First-principles data

Compound	Symmetry	Functional	Result	experiment
ScCuOTe	Pmm2	PBE	shear modulus (VRH average) 35.43 GPa; Hill-averaged Young's modulus 91.45 GPa; ν_VRH 0.291; longitudinal acoustic velocity (polycrystalline average) 4.624 km s⁻¹; shear sound speed (polycrystalline) 2.512 km s⁻¹; Debye temperature from elastic constants 314.7 K	-
Al2Y	Fd-3m	PET-OMAD-S (machine-learned potential)	shear modulus (VRH average) 55.85 GPa; Hill-averaged Young's modulus 134.0 GPa; C11 156.0 GPa; C12 33.66 GPa; C44 52.57 GPa; ν_VRH 0.200	C11 171 GPa
ordered GeSe0.25S0.75	Pm-3m	PBEsol	shear modulus (VRH average) 53.08 GPa; Hill-averaged Young's modulus 127.6 GPa; C11 199.2 GPa; C12 7.60 GPa; C44 34.96 GPa; ν_VRH 0.202	-
ordered CdS0.5Te0.5	R3m	PBEsol	shear modulus (VRH average) 15.00 GPa; Hill-averaged Young's modulus 40.81 GPa; C11 73.12 GPa; C12 37.20 GPa; C13 34.59 GPa; C33 80.25 GPa	-
CSi3	P-4m2	GFN1-xTB (tight binding)	shear modulus (VRH average) 67.28 GPa; Hill-averaged Young's modulus 171.9 GPa; C11 221.2 GPa; C12 73.89 GPa; C13 94.65 GPa; C33 192.3 GPa	-
Ag	Fm-3m	PET-OMat-S (machine-learned potential)	shear modulus (VRH average) 21.85 GPa; Hill-averaged Young's modulus 60.51 GPa; C11 102.4 GPa; C12 79.87 GPa; C44 33.95 GPa; ν_VRH 0.385	shear modulus 28 GPa (approximate), Young's modulus 80 GPa (bulk), C11 123 GPa, C12 89.7 GPa (fcc, single crystal, 298 K), C44 43.7 GPa (single crystal, 293 K, isothermal), Poisson's ratio 0.379 (298 K)
CuNb	P6_3/mmc	PET-OMat-S (machine-learned potential)	shear modulus (VRH average) 30.01 GPa; Hill-averaged Young's modulus 84.25 GPa; C11 180.4 GPa; C12 156.9 GPa; C13 111.5 GPa; C33 196.1 GPa	-
WRuO5	Amm2	CHGNet 0.3.0 (machine-learned potential)	shear modulus (VRH average) 50.60 GPa; Hill-averaged Young's modulus 138.1 GPa; ν_VRH 0.364; longitudinal acoustic velocity (polycrystalline average) 6.089 km s⁻¹; shear sound speed (polycrystalline) 2.812 km s⁻¹; Debye temperature from elastic constants 395.8 K	-
Ga3PAs2	P3m1	PBEsol	shear modulus (VRH average) 46.36 GPa; Hill-averaged Young's modulus 115.0 GPa; C11 143.4 GPa; C12 43.07 GPa; C13 34.67 GPa	-
Mn	Fm-3m	PET-OMAD-S (machine-learned potential)	shear modulus (VRH average) 79.55 GPa; Hill-averaged Young's modulus 217.8 GPa; C11 319.1 GPa; C12 256.5 GPa; C44 145.7 GPa	Mn (I-43m): shear modulus 79.43 GPa; Mn (α, complex cubic, I-43m): Young's modulus 200 GPa
ordered Cd0.5Zn0.5Se	P3m1	PBE+D3(BJ)	shear modulus (VRH average) 17.02 GPa; Hill-averaged Young's modulus 46.51 GPa; C11 77.89 GPa; C12 47.30 GPa; C13 42.68 GPa	-
Ba2Si	Fm-3m	SevenNet-l3i5 (machine-learned potential)	shear modulus (VRH average) 8.58 GPa; Hill-averaged Young's modulus 23.01 GPa; C11 46.68 GPa; C12 12.91 GPa; C44 5.25 GPa; ν_VRH 0.341	-
Fe	Im-3m	EAM (force field)	shear modulus (VRH average) 80.37 GPa; Hill-averaged Young's modulus 207.7 GPa; C11 227.7 GPa; C12 135.7 GPa; C44 116.8 GPa	shear modulus 82 GPa (α bcc), Young's modulus 205 GPa (polycrystal, mean of compiled measurements), C11 241 GPa (α, 298 K), C12 141 GPa (α, single crystal), C44 118 GPa (bcc, single crystal, 298 K)
NaSbO3	P4/mbm	MACE-MPA-0+D3(BJ) (machine-learned potential)	shear modulus (VRH average) 99.08 GPa; Hill-averaged Young's modulus 243.3 GPa; C11 232.3 GPa; C12 112.5 GPa; C13 72.82 GPa; C33 372.8 GPa	-
B2 RhY	Pm-3m	PET-OMAD-S (machine-learned potential)	shear modulus (VRH average) 31.45 GPa; Hill-averaged Young's modulus 86.17 GPa; C11 142.4 GPa; C12 94.35 GPa; C44 37.64 GPa; ν_VRH 0.370	-
ordered In0.25Ga0.75Te	P3m1	PBE+D3(BJ)	shear modulus (VRH average) 16.18 GPa; Hill-averaged Young's modulus 40.18 GPa; C11 66.20 GPa; C12 18.78 GPa; C13 10.22 GPa; C33 35.65 GPa	-
AlScO3	Cm	SevenNet-l3i5 (machine-learned potential)	shear modulus (VRH average) 65.67 GPa; Hill-averaged Young's modulus 173.1 GPa; ν_VRH 0.318; longitudinal acoustic velocity (polycrystalline average) 8.258 km s⁻¹; shear sound speed (polycrystalline) 4.268 km s⁻¹; Debye temperature from elastic constants 638.7 K	AlScO3 (perovskite, Pnma): shear modulus 140 GPa (isotropic aggregate value), longitudinal speed of sound 10.08 km/s (isotropic aggregate), transverse speed of sound 5.72 km/s (isotropic aggregate value)
ordered CdS0.2Se0.8	R3m	Stillinger-Weber (force field)	shear modulus (VRH average) 33.00 GPa; Hill-averaged Young's modulus 82.52 GPa; C11 101.7 GPa; C12 33.44 GPa; C13 29.91 GPa; C33 105.3 GPa	-
In3Na	Pm-3m	PBEsol	shear modulus (VRH average) 13.93 GPa; Hill-averaged Young's modulus 36.85 GPa; C11 50.24 GPa; C12 26.81 GPa; C44 15.63 GPa; ν_VRH 0.323	-
RuZrSi2	P4/mmm	PET-OMat-S (machine-learned potential)	shear modulus (VRH average) 33.08 GPa; Hill-averaged Young's modulus 93.22 GPa; C11 196.5 GPa; C12 180.4 GPa; C13 134.3 GPa; C33 249.6 GPa	-
SiC	Imm2	PBE	shear modulus (VRH average) 132.4 GPa; Hill-averaged Young's modulus 320.0 GPa; ν_VRH 0.208; longitudinal acoustic velocity (polycrystalline average) 11.11 km s⁻¹; shear sound speed (polycrystalline) 6.745 km s⁻¹	SiC (alpha, P63mc): Poisson's ratio 0.14 (ceramic, 298 K, hot-pressed); SiC (phase not stated): shear modulus 186 GPa, Young's modulus 450 GPa (ceramic, 298 K), transverse speed of sound 7.3 km/s; SiC (α, P63mc): longitudinal speed of sound 12200 m/s (ceramic)
Li2SbNbO6	R-3	PET-OMAD-S (machine-learned potential)	shear modulus (VRH average) 85.58 GPa; Hill-averaged Young's modulus 213.4 GPa; C11 252.2 GPa; C12 50.50 GPa; C13 104.1 GPa; C33 247.8 GPa	-
ordered ZnSe0.4Te0.6	Cm	SevenNet-0 (machine-learned potential)	shear modulus (VRH average) 16.75 GPa; Hill-averaged Young's modulus 44.94 GPa; ν_VRH 0.342; longitudinal acoustic velocity (polycrystalline average) 3.618 km s⁻¹; shear sound speed (polycrystalline) 1.774 km s⁻¹; Debye temperature from elastic constants 197.6 K	-
In3P2As	I-4m2	MACE-MPA-0+D3(BJ) (machine-learned potential)	shear modulus (VRH average) 25.84 GPa; Hill-averaged Young's modulus 68.83 GPa; C11 109.8 GPa; C12 36.59 GPa; C13 57.63 GPa; C33 90.06 GPa	-